Computed values

With DFT (r2SCAN), we obtain for Fe3PdSb8 in P2/m an average volume per atom of 21.4 Å^3/atom.
Experimentally, ThC (Fm-3m) has a formation enthalpy of -123.8 kJ/mol (298 K, standard enthalpy of formation). Calculations on rock-salt thorium(IV) carbide with DFT (r2SCAN) yield a ΔEf of -0.41 eV per atom.
With r2SCAN+rVV10, we obtain for tetragonal ZrGeSb in P4/nmm, no. 129 a ΔEf of -0.68 eV per atom.
With DFT (r2SCAN), we obtain for TbFe6Sn6 in Cmcm a ΔEf of -0.08 eV per atom.